Computed values

Crystal	Symmetry	Functional	Remark	Bulk modulus [GPa]	experiment
Co$_2$SiGe$_2$	P$\bar{3}$m1	SevenNet-l3i5 (machine-learned potential)	-	141	-
Ta$_2$ZrWC$_2$	P3m1	MACE-MPA-0 (machine-learned potential)	-	212	-
TaRhNi2	P4/mmm	PET-OMAD-S (machine-learned potential)	-	230	-
GaAl$_2$BSb$_4$	R3m	DFT-PBEsol	-	59	-
Sc$_2$Cd$_2$C	R$\bar{3}$m	PET-OMat-S (machine-learned potential)	-	60	-
ZnTlAlSeTe$_3$	P1	SevenNet-l3i5 (machine-learned potential)	-	27	-
HgTlInSnI$_4$	Cm	MACE-MPA-0 (machine-learned potential)	-	6	-
potassium hexafluoroaurate	R$\bar{3}$	SevenNet-0+D3(BJ) (machine-learned potential)	-	18	-
ZrRh$_2$	P6$_3$/mmc	DFT-PBEsol	-	210	-
MgIn8	I4/mmm	PET-OMat-S (machine-learned potential)	-	37	-
InAl$_3$N$_2$P$_2$	P3m1	DFT-HSE06	-	112	-
SrPdIn	P-6m2	SevenNet-l3i5 (machine-learned potential)	doubtful: it relaxed to a cell whose proportions differ from the given one's by over 8%	43	-
Pb$_3$MgSe$_2$Te$_2$	R3m	PET-MAD-S 1.6 (machine-learned potential)	-	43	-
Ca$_2$Pd$_2$Cu	Immm	DFT-PBEsol	-	75	-
CoZnSb	F$\bar{4}$3m	HISS	-	129	-
Sc$_4$Au$_3$In	R$\bar{3}$m	DFT-HSE06	-	101	-
NbFePt$_2$	P4/mmm	DFT-PBEsol	-	262	-
rock-salt magnesium selenide	Fm$\bar{3}$m	DFT-r2SCAN	-	67	bulk modulus = 62.8 GPa (powder, energy-dispersive X-ray diffraction under pressure)
BaWO4	P21/m	DFT-PBEsol	-	59	BaWO4 (I41/a): bulk modulus = 57 GPa
Y$_4$GeO$_8$	C2/m	DFT-PBEsol	-	137	-
CdZn3TeSe3	Pm	Stillinger-Weber (force field)	-	66	-
CsMg$_2$Zn$_2$As$_3$	Pmmm	DFT-PBEsol	-	33	-
K2HSCl	P21/m	PET-MAD-S 1.6 (machine-learned potential)	-	17	-
Ti$_2$CuAl$_9$	P$\bar{3}$m1	DFT-PBEsol	-	108	-
TaAlRu3	Cmcm	PET-MAD-S 1.6 (machine-learned potential)	-	238	-
Au$_3$TaSe$_4$	P$\bar{4}$3m	DFT-PBEsol	-	35	-
Cd2Zn2Se3Te	R3m	Stillinger-Weber (force field)	-	62	-
RbPbSbCl$_6$	P312	DFT-PBEsol	-	12	-
MoRu3Si4	R3	DFT-PBEsol	-	232	-
Na$_3$CdF$_6$	R3	DFT-PBEsol	-	41	-
Cd$_2$Ni$_3$Si	R$\bar{3}$m	DFT-HSE06	-	143	-
Ta5Cr	P-3m1	DFT-PBEsol	-	211	-